Calculated properties

According to RPBE, Al2PAs (space group Pm) has an orientationally averaged effective hole mass (harmonic average) of 0.292 m_e. In the lab, Al4C3 (R-3m) shows a highest zone-centre phonon of 864 cm⁻¹ (the highest of six Raman-active modes, at room temperature, by Raman spectroscopy, on a powder). At the SevenNet-l3i5 (machine-learned potential) level, rhombohedral Al$_{4}$C$_{3}$ (+2.4% (11-20) biaxial strain) (remark: without LO-TO splitting) shows a highest optical phonon frequency at Γ of 770 cm^-1. At the DFT-PBE level, beta-Si$_{3}$N$_{4}$ (space group P6$_{3}$/m, #176) (+3% axial strain in the [11-20] direction) shows an axial stress under uniaxial loading (tensile positive) of 9.518 GPa. At the optB88-vdW level, Pb$_{2}$ZrSnO$_{6}$ (space group Pmm2, #25) (under biaxial strain of +1% in the (001) plane, other dimensions fixed) shows an electron effective mass of 0.47 m_e. According to DFT-PBE, FeCoNi$_{2}$B$_{4}$ (space group Pm, #6) (-2.4% axial strain in the [100] direction) has a volume per atom of 7.9 A^3/atom. At the MACE-MPA-0 (machine-learned potential) level, MgHfTa$_{2}$O$_{8}$ (space group P2, #3) shows a wavenumber of the lowest-lying optical phonon at the Brillouin zone centre (negative if imaginary) of 90.39 cm^-1. At the DFT-PBEsol level, YSc$_{2}$AlN$_{4}$ (space group I4/mmm, #139) (+3% uniaxial deformation along [100], cell otherwise fixed) shows a mean nearest-neighbour (NN) spacing of 2.139 angstrom, a shortest Sc–X distance (X in the first shell) of 2.187 angstrom and a longest Sc–neighbour distance in the first coordination sphere of 2.359 angstrom. According to Stillinger-Weber (force field), Cd$_{5}$Zn$_{3}$S$_{7}$Se (space group P3m1, #156) (remark: without LO-TO splitting) has a highest optical phonon frequency at Γ of 443 cm^-1. According to DFT-PBEsol, cubic perovskite BaRuO$_{3}$ has a density of states at the Fermi energy of 0.562 states/eV per atom, a spin polarization ratio near the Fermi energy of 4.41 %, a G$_{VRH}$ of 91.23 GPa, a Young's modulus (Voigt–Reuss–Hill average) of 232.5 GPa, an elastic constant C$_{11}$ of 289.3 GPa and an elastic constant C$_{12}$ of 112.8 GPa. At the DFT-PBEsol level, RuCo$_{3}$GeSi$_{3}$ (space group R3, #146) (-1.5% (0001) biaxial strain) shows a total magnetic moment per atom of 0.11 μB per atom. According to GFN1-xTB (tight binding), ordered Sn$_{0.2}$Si$_{0.8}$C (space group Cm, #8) has an electron effective mass of 0.43 m_e. At the DFT-PBEsol level, Na$_{2}$Mn$_{2}$PAs (space group P4mm, #99) (antiferromagnetic order between adjacent (001) planes) shows a density of 4.309 g/cc and a mean nearest-neighbour (NN) spacing of 2.502 angstrom. According to PET-OMat-S (machine-learned potential), ZrMoN$_{2}$ (space group P-6, #174) has an elastic constant C$_{44}$ of 137.0 GPa, an isotropic Poisson ratio (VRH) of 0.288, a longitudinal acoustic velocity (polycrystalline average) of 7.575 km/s, an aggregate shear-wave velocity V$_{S}$ of 4.130 km/s and a Debye temperature from elastic wave velocities of 602.0 K. As measured, unstrained SiC (15R, R3m) has a band gap of 3.0 eV (indirect). According to hybrid DFT (HSE06), 15R-SiC (-1% (0001) biaxial strain) has a calculated band gap of 2.84 eV. At the DFT-PBE level, GeSiN$_{2}$O (space group Cm, #8) (+3% axial strain in the [010] direction) shows an electron effective mass of 0.45 m_e. Measurements on Si0.5Ge0.5 (alloy, amorphous) find an optical gap of 1.45 eV (film, hydrogenated a-Si,Ge:H, about 50 at.% Ge, glow discharge, Tauc plot). According to DFT-PBEsol, ordered Si$_{0.5}$Ge$_{0.5}$ (space group P3m1, #156) has a calculated band gap of 0.36 eV.